{"formula": "Sc3SbSe2", "sg": "#164", "xc": "r2SCAN+rVV10", "atomic volume [Å^3/atom]": 22}
{"formula": "Li6TeO6", "sg": "#148", "xc": "DFT-HSE06", "atomic volume [Å^3/atom]": 10, "measured": "volume 9.69 Å³/atom (diffraction)"}